DFT results

With PW91, we obtain for cubic KPtIn (space group F-43m, no. 216) a density of electronic states g(E) within roughly 0.2 eV on either side of the Fermi level of 0.471 states/eV per atom and an average Fermi velocity of 4.544 10⁵ m/s.
Calculations on trigonal Ti2Mo3Ni (space group P3m1, no. 156) with PBEsol yield a density of electronic states g(E) within roughly 0.2 eV on either side of the Fermi level of 1.164 states/eV per atom.
In the lab, Co (Fm-3m) shows a Young's modulus of 199.7 GPa (β (fcc), 298 K) and a C11 of 225 GPa (298 K). In the lab, Co (ε, hcp, P63/mmc) shows a shear modulus of 77.3 GPa. With optB88-vdW, we obtain for Co (space group Fm-3m) a density of electronic states g(E) within roughly 0.2 eV on either side of the Fermi level of 1.198 states/eV per atom, an average Fermi velocity of 3.606 10⁵ m/s, a spin polarization P close to the Fermi level of -75.35 %, a G_Hill of 99.93 GPa, a VRH-averaged elastic modulus E of 259.6 GPa and a second-order elastic constant C11 of 294.0 GPa.
With LDA, we obtain for tetragonal Ni5Zn4Ga (space group P4/m, no. 83) a density of electronic states g(E) within roughly 0.2 eV on either side of the Fermi level of 0.528 states/eV per atom.